Task: estimate the MVS result for orthorhombic Al2 As3 Ga2 Sb1 in Amm2.
Answer: effective mass of electrons 0.16 m_0

Task: estimate the PET-OMAD-S (machine-learned potential) result for monoclinic Mg4 Pb1 S3 Se2 in C2/m.
Answer: atomic volume 20 Å³ per atom

Task: estimate the DFT (PBEsol) result for triclinic Au8 Hf1 Sc1 Zn2 in P-1 (under an applied pressure of 4.5 GPa) (remark: without LO-TO splitting).
Answer: highest Γ-point phonon frequency 249 cm⁻¹

Task: estimate the r2SCAN+SOC result for monoclinic Al1 Cs1 Ga1 Rb1 S4 in C2.
Answer: orientationally averaged effective hole mass (harmonic average) 1.958 m_0 and mixing energy relative to CsRbAl2S4 and CsRbGa2S4 in the C2 structure 1.346 meV atom⁻¹

Q: What does SevenNet-l3i5 (machine-learned potential) give for MgGe2O5 in Cmcm (remark: without LO-TO splitting)?
A: The highest Γ-point phonon frequency is 811 cm⁻¹.

Task: estimate the SevenNet-0 (machine-learned potential) result for rhombohedral K1 Sc1 Te2 in R3m.
Answer: K0 23 GPa

Task: estimate the r2SCANh+SOC result for cubic Ba2 O6 Sb1 Sc1 in Fm-3m (ε_biax = +0.75% in the (001) plane).
Answer: calculated smallest direct gap 5.081 eV
As measured, unstrained Ba2 O6 Sb1 Sc1 (Fm-3m) has a band gap of 4.2 eV (powder, diffuse reflectance).

Task: estimate the r2SCAN+SOC result for hexagonal Mg1 Zn3 in P63/mmc (lattice parameters set to Zn3Al values).
Answer: calculated VBM–CBM gap 0.0 eV

Task: estimate the hybrid DFT (HSE06) result for SiGe in Pnnm.
Answer: calculated smallest direct gap 1.044 eV

Task: estimate the PET-MAD-S 1.6+D3(BJ) (machine-learned potential) result for Ga2S5 in I4/m.
Answer: modulus of rigidity (Hill average) 31.79 GPa, modulus of elasticity (Hill average) 73.63 GPa, C11 80.10 GPa, C12 -6.73 GPa, C13 18.33 GPa and C33 121.1 GPa

Q: What does DFT (LDA) give for MnAl2Pd9 in P-3m1 (remark: doubtful: it includes the strain energy of another functional's geometry)?
A: The mixing energy relative to MnPd3 and AlPd3 in the Pm-3m structure is 0.371 meV atom⁻¹.

Task: estimate the mTASK result for orthorhombic Se3 Sr4 Te1 in Pmmm.
Answer: orientationally averaged effective hole mass (harmonic average) 0.567 m_0

Q: What does DFT (PBEsol) give for orthorhombic Cd5 S3 Se1 Te1 in Imm2?
A: The softest optical mode frequency at q = 0 (negative if unstable) is 29.33 cm⁻¹.

Q: What does DFT (r2SCAN) give for CsAsTe2 in R3m?
A: The E_form is -0.5 eV atom⁻¹.

Q: What does DFT (PBEsol) give for tetragonal Fe1 Lu1 N1 O1 in P4/mmm?
A: The K0 is 175 GPa.

Task: estimate the DFT (r2SCAN) result for rhombohedral Au3 Cs1 P2 Rb2 in R-3m.
Answer: atomic volume 30 Å³ per atom

Task: estimate the PET-MAD-S 1.6 (machine-learned potential) result for tetragonal Ag1 At4 In1 in I-4 (ε_biax = -1.6% in the (001) plane).
Answer: atomic volume 42 Å³ per atom

Q: What does DFT (PBEsol) give for Ga3Sb2N in Cmc21?
A: The highest phonon frequency at q = 0 for the cell used in the calculation is 531.0 cm⁻¹ and the mixing energy relative to GaN and GaSb in the P63mc structure is 165.1 meV atom⁻¹.

Task: estimate the hybrid DFT (HSE06) result for Mg4IrCu in I422.
Answer: K0 69 GPa

Task: estimate the DFT (r2SCAN) result for FrNa3I4 in Cmmm.
Answer: mean high-frequency relative permittivity 3.043 and isotropically averaged refractive index n(λ → ∞) 1.744

Q: What does DFT (r2SCAN) give for monoclinic Hf1 O8 Si1 Sn2 in C2/m?
A: The orientationally averaged effective hole mass (harmonic average) is 1.719 m_0.

Task: estimate the GFN1-xTB (tight binding) result for Pt (+3% axial strain in the [111] direction).
Answer: atomic volume 17 Å³ per atom
In experiments on unstrained Pt (Fm-3m), the volume is 15.09 Å³/atom (diffraction).

Task: estimate the HSEsol+SOC result for cubic Cu1 Mg1 Pd1 Zr1 in F-43m.
Answer: calculated VBM–CBM gap 0.0 eV

Task: estimate the DFT (PBEsol) result for rhombohedral Ni1 Si4 Ti1 in R-3m.
Answer: density of states N(E) averaged over approximately EF ± 0.2 eV 0.353 states/eV per atom, modulus of rigidity (Hill average) 80.26 GPa, modulus of elasticity (Hill average) 202.7 GPa, C11 229.0 GPa, C12 113.2 GPa and C13 74.36 GPa

Task: estimate the MACE-MPA-0 (machine-learned potential) result for cubic Cs1 H1 Pd2 in Fd-3m (remark: without LO-TO splitting).
Answer: highest Γ-point phonon frequency 997 cm⁻¹

Q: What does DFT (PBEsol) give for rhombohedral Ga1 In1 N2 in R-3m (ε_biax = +1.6% in the (10-10) plane)?
A: The calculated smallest direct gap is 0.583 eV.
Experiment gives In0.5Ga0.5N (alloy, wurtzite, P63mc) a band gap of 1.75 eV (film, 295 K, optical absorption).

Task: estimate the PET-OMat-S (machine-learned potential) result for rhombohedral Cd6 Pb1 Te7 in R3m.
Answer: E_form -0.4 eV atom⁻¹

Q: What does SevenNet-0 (machine-learned potential) give for monoclinic Hf3 Sb4 Y4 Zr1 in C2/m?
A: The K0 is 83 GPa.

Q: What does DFT (r2SCAN) give for orthorhombic Pb1 Ti5 in Cmmm?
A: The atomic volume is 18 Å³ per atom.

Q: What does DFT (PBEsol) give for Cu3TaSe3Te in R3m?
A: The atomic volume is 23 Å³ per atom.

Task: estimate the hybrid DFT (HSE06) result for tetragonal Al1 K1 Te2 in I4/mcm.
Answer: calculated VBM–CBM gap 2.5 eV

Q: What does DFT (r2SCAN) give for B5N3PAs in Imm2 (+2.25% shear strain between [001] and [100])?
A: The E(ε) − E(0) is 3.262 meV atom⁻¹ and the stress in shear is 5.576 GPa.